First-principles data

formula, symmetry, system, functional, remark, result, experiment
hexagonal CoCu, P6_3/mmc, -0.8% uniaxial strain along [1-100], PBEsol, -, electronic DOS in a window of about ±0.2 eV centered on the Fermi energy 1.048 states/eV per atom; Fermi velocity averaged over the Fermi surface 3.095 10⁵ m/s; electron spin polarization in an energy window around EF -66.51 %; maximum atom-resolved spin moment 1.526 μB; strain energy Es 0.543 meV atom⁻¹; axial stress under uniaxial loading (tensile positive) -1.938 GPa, -
hexagonal HfMoN2, P-6m2, -, r2SCAN, -, electronic DOS in a window of about ±0.2 eV centered on the Fermi energy 0.415 states/eV per atom; Fermi velocity averaged over the Fermi surface 4.416 10⁵ m/s, -
tetragonal HfNbN2, P4/mmm, -, PBE, -, electronic DOS in a window of about ±0.2 eV centered on the Fermi energy 0.441 states/eV per atom; Hill-averaged shear modulus GH 143.5 GPa; E_Hill 369.1 GPa; C11 466.6 GPa; C12 277.1 GPa; C13 125.3 GPa, -
monoclinic Si5C3, Cm, -0.8% biaxial strain in the (001) plane, rev-vdW-DF2, -, electronic DOS in a window of about ±0.2 eV centered on the Fermi energy 0.115 states/eV per atom, -
CoNi3Ge2Si2, Pm, +2.25% shear strain between [001] and [010], AM05, -, electronic DOS in a window of about ±0.2 eV centered on the Fermi energy 0.285 states/eV per atom, -
cubic PdFe, Pm-3m, on the lattice of CoFe, r2SCAN, -, electronic DOS in a window of about ±0.2 eV centered on the Fermi energy 0.910 states/eV per atom; electron spin polarization in an energy window around EF -84.64 %; maximum atom-resolved spin moment 3.105 μB, "unstrained PdFe (P4/mmm): ordered moment = 2.9 μB (for Fe, neutron diffraction)"
orthorhombic InSnO3Br, Pmmm, -, PBEsol, doubtful, electronic DOS in a window of about ±0.2 eV centered on the Fermi energy 0.111 states/eV per atom, -
rhombohedral Co3Sn2, R-3m, +3% biaxial strain in the (0001) plane, PBE, -, electronic DOS in a window of about ±0.2 eV centered on the Fermi energy 1.105 states/eV per atom; electron spin polarization in an energy window around EF -39.94 %; maximum atom-resolved spin moment 0.521 μB, -
D022 VNi3, -, at 16 GPa, LDA, -, electronic DOS in a window of about ±0.2 eV centered on the Fermi energy 0.602 states/eV per atom; Fermi velocity averaged over the Fermi surface 2.971 10⁵ m/s, -
tetragonal PbCdTe2, P4/mmm, at 1.5 GPa, LDA, -, electronic DOS in a window of about ±0.2 eV centered on the Fermi energy 0.247 states/eV per atom; Fermi velocity averaged over the Fermi surface 5.087 10⁵ m/s, -
trigonal ZrPtSe4, P-3m1, -, optB88-vdW, -, electronic DOS in a window of about ±0.2 eV centered on the Fermi energy 0.153 states/eV per atom, -
Ge2SbGaTe5, P3m1, "-1.5% biaxial strain in the (0001) plane, other dimensions held", LDA, -, electronic DOS in a window of about ±0.2 eV centered on the Fermi energy 0.289 states/eV per atom, -
trigonal CoPd2Ni, P3m1, -, PBEsol, -, electronic DOS in a window of about ±0.2 eV centered on the Fermi energy 1.250 states/eV per atom; Fermi velocity averaged over the Fermi surface 2.794 10⁵ m/s; electron spin polarization in an energy window around EF -69.26 %; maximum atom-resolved spin moment 1.909 μB, -
CrZrHfN3, I4mm, on the lattice of CrTiHfN3, WC, -, electronic DOS in a window of about ±0.2 eV centered on the Fermi energy 0.317 states/eV per atom; electron spin polarization in an energy window around EF -8.68 %; maximum atom-resolved spin moment 2.000 μB, -
trigonal Ti3VAl2C2, P3m1, +2% biaxial strain in the (0001) plane, TPSS, -, electronic DOS in a window of about ±0.2 eV centered on the Fermi energy 0.467 states/eV per atom, -
rhombohedral copper(I) gallium oxide (CuGaO2), R3m, at 6 GPa, PBE+D3(BJ), -, electronic DOS in a window of about ±0.2 eV centered on the Fermi energy 0.365 states/eV per atom; Fermi velocity averaged over the Fermi surface 1.757 10⁵ m/s, -
B2 TiCu, Pm-3m, -, MS2, doubtful, electronic DOS in a window of about ±0.2 eV centered on the Fermi energy 0.562 states/eV per atom; electron spin polarization in an energy window around EF -12.75 %, -
cubic VPtSi, F-43m, -, PBEsol, -, electronic DOS in a window of about ±0.2 eV centered on the Fermi energy 0.803 states/eV per atom; Fermi velocity averaged over the Fermi surface 1.571 10⁵ m/s; electron spin polarization in an energy window around EF 95.41 %; maximum atom-resolved spin moment 0.975 μB, -
Mn2SnS4, Cmmm, -, WC, doubtful, electronic DOS in a window of about ±0.2 eV centered on the Fermi energy 0.082 states/eV per atom, -
beta-elemental tin, I4_1/amd, -, LDA, -, electronic DOS in a window of about ±0.2 eV centered on the Fermi energy 0.510 states/eV per atom; Fermi velocity averaged over the Fermi surface 12.27 10⁵ m/s, -
3R-AgNiO2, R-3m, "-2.4% uniaxial strain along [11-20], other dimensions held", PBE, -, electronic DOS in a window of about ±0.2 eV centered on the Fermi energy 0.521 states/eV per atom; Fermi velocity averaged over the Fermi surface 2.324 10⁵ m/s; electron spin polarization in an energy window around EF 73.50 %; maximum atom-resolved spin moment 0.710 μB; strain energy Es 4.075 meV atom⁻¹; axial stress under uniaxial loading (tensile positive) -4.745 GPa, "unstrained AgNiO2 (2H hexagonal, charge-ordered sqrt3 x sqrt3 cell, P6322): ordered moment = 1.522 μB (for Ni, 4 K, neutron powder diffraction)"
cubic perovskite strontium cobaltate, -, -1.6% biaxial strain in the (001) plane, SCAN, -, electronic DOS in a window of about ±0.2 eV centered on the Fermi energy 0.624 states/eV per atom; electron spin polarization in an energy window around EF -69.91 %; maximum atom-resolved spin moment 2.159 μB, "SrCoO3 (cubic perovskite, Pm-3m): ordered moment = 2.5 μB (single crystal, for Co, high-pressure synthesis)"
rhombohedral Ni3Ru, R-3m, -, PBE, -, electronic DOS in a window of about ±0.2 eV centered on the Fermi energy 1.699 states/eV per atom; Fermi velocity averaged over the Fermi surface 2.357 10⁵ m/s; electron spin polarization in an energy window around EF -35.49 %; maximum atom-resolved spin moment 0.563 μB, -
HfCo2Si2, I4/mmm, -, WC, -, electronic DOS in a window of about ±0.2 eV centered on the Fermi energy 0.527 states/eV per atom, -
tetragonal CoPd3, P4/mmm, -, PBEsol, -, electronic DOS in a window of about ±0.2 eV centered on the Fermi energy 1.577 states/eV per atom; Fermi velocity averaged over the Fermi surface 2.011 10⁵ m/s; electron spin polarization in an energy window around EF -59.05 %; maximum atom-resolved spin moment 2.054 μB, "CoPd3 (alloy, Fm-3m): ordered moment = 2 μB (for Co, neutron diffuse scattering)"
orthorhombic Nb2WMo, Pmm2, at 16 GPa, PBE, -, electronic DOS in a window of about ±0.2 eV centered on the Fermi energy 0.556 states/eV per atom, -
cubic CaIn, Pm-3m, -, PBEsol+SOC, doubtful, electronic DOS in a window of about ±0.2 eV centered on the Fermi energy 0.489 states/eV per atom, -
orthorhombic Ti5NiSnGe, Amm2, -, PBEsol, -, electronic DOS in a window of about ±0.2 eV centered on the Fermi energy 1.061 states/eV per atom, -
monoclinic HfTiIr2Si4, Pm, at 3 GPa, PBEsol, -, electronic DOS in a window of about ±0.2 eV centered on the Fermi energy 0.544 states/eV per atom, -
trigonal PdAu3Ag, P3m1, -, r2SCAN, -, electronic DOS in a window of about ±0.2 eV centered on the Fermi energy 0.304 states/eV per atom, -
rhombohedral Zr2Ti3N5, R-3m, at 1.5 GPa, BLYP, -, electronic DOS in a window of about ±0.2 eV centered on the Fermi energy 0.398 states/eV per atom, -
trigonal Ag2CuSb, P3m1, at 2.5 GPa, PBEsol, -, electronic DOS in a window of about ±0.2 eV centered on the Fermi energy 0.347 states/eV per atom, -